Calculated properties

- KRh4In5 in #129: r²SCAN+rVV10 calculated band gap 0.00 eV
- Mg2RhAgSb2 in #122: r²SCAN+rVV10 calculated band gap 0.00 eV
- LiAlCr2V2O8 in #36: r²SCAN+U calculated band gap 1.31 eV
- Mg3CdTe4 in #215: HSE06 hybrid DFT calculated band gap 2.75 eV [measured: Mg3CdTe4 (alloy, F-43m): band gap 2.8 eV (film)]
- CaMg15SnSi7O32 in Cm: r²SCAN0 calculated band gap 6.45 eV
- hexacelsian (barium aluminosilicate) in #147: DD-RSH-CAM with spin-orbit coupling calculated band gap 9.51 eV
- CuAlGeSiP4 in #82: HSE06 hybrid DFT calculated band gap 1.48 eV
- Hg2Zn2Ti9N8 in R-3m, no spin: r2SCAN meta-GGA calculated band gap 0.00 eV
- half-Heusler ZrCoSb: HSE06 hybrid DFT calculated band gap 1.58 eV
- Pb3SnTe4 in #123: HSE06 hybrid DFT calculated band gap 0.65 eV
- CaSbAsO6 in #149: G0W0 with spin-orbit coupling calculated band gap 5.99 eV
- VFe3B4 in #25: r2SCAN meta-GGA calculated band gap 0.00 eV
- MgHfSi2Te6 in #146: HSE06 hybrid DFT calculated band gap 1.76 eV
- Ba3SrZr2Nb2O12 in #148: r2SCAN meta-GGA calculated band gap 1.07 eV
- MgZn3TeS3 in #8: HSE06 hybrid DFT calculated band gap 2.89 eV
- CaGa2O4 (calcium gallate) in #11: r2SCAN meta-GGA calculated band gap 4.18 eV
- MgV10Cu7 in #38: HSE06 hybrid DFT calculated band gap 0.00 eV
- β-indium monoselenide in #194, start: HSE06: GW (G0W0 from HSE06) calculated band gap 1.23 eV [measured: band gap 1.28 eV]
- Mg13Mn17O48 in P-1: r²SCAN+U calculated band gap 0.16 eV
- Ca5Al2Si2N8 in #60: HSE06 hybrid DFT calculated band gap 4.01 eV
- TaSe in #166: r²SCAN+rVV10 calculated band gap 0.00 eV
- Mg3WN4 in #217: HSE06 hybrid DFT calculated band gap 2.46 eV
- TlI3 (thallium triiodide) in #63: HSE06 hybrid DFT calculated band gap 1.35 eV
- cubic cesium strontium bromide: r²SCAN+rVV10 calculated band gap 4.86 eV
- Sc3CrO6 in #148: HSE06 hybrid DFT calculated band gap 5.01 eV
- TlBi23Al8O48 in #1: r²SCANh calculated band gap 3.25 eV
- KBa2Pu2O6F in Cmc21: r²SCAN+rVV10 calculated band gap 0.85 eV
- FeSe in I-4m2: r²SCAN+rVV10 calculated band gap 0.49 eV
- Ni3Ta7O20 in #35: r2SCAN meta-GGA calculated band gap 0.00 eV
- Ac5AsP4 in P63/mmc: HSE06 hybrid DFT calculated band gap 0.51 eV
- HgCd3Te4 in #121: G0W0 with spin-orbit coupling calculated band gap 1.02 eV [measured: Cd0.75Hg0.25Te (alloy, F-43m): optical gap 1.03 eV (film, electrodeposited, annealed at 300 C, optical absorption)]
- BaZrP2 in #166: HSE06 hybrid DFT calculated band gap 0.00 eV